Computed values

Formula & Symmetry & Functional & Result & observed \\
\hline
RbPbBr3 & Pnma & HSE06 hybrid DFT & calculated minimum direct band gap 4.29 eV & - \\
orthorhombic GdY$_2$As$_2$ & Immm, no. 71 & r2SCAN meta-GGA & maximum local magnetic moment 7.16 μB; saturation magnetization 0.00 T; magnitude of the spin polarisation of the Fermi-level density of states 0.0 %; energy gain of the FM state over the most stable alternative spin configuration -55.6 meV per magnetic atom & - \\
NH4VHCl2 & P21/m & r²SCAN+rVV10 & cell volume per atom 11.8 Å³ per atom & - \\
orthorhombic ordered InSb$_{0.5}$As$_{0.5}$ & Pmc2$_1$, no. 26 & HSE06+D3 & calculated E$_{gap}$ 0.41 eV & InSb0.5As0.5 (alloy, zinc blende, F-43m): band gap = 0.11 eV (film, 5 K, magneto-infrared transmission) \\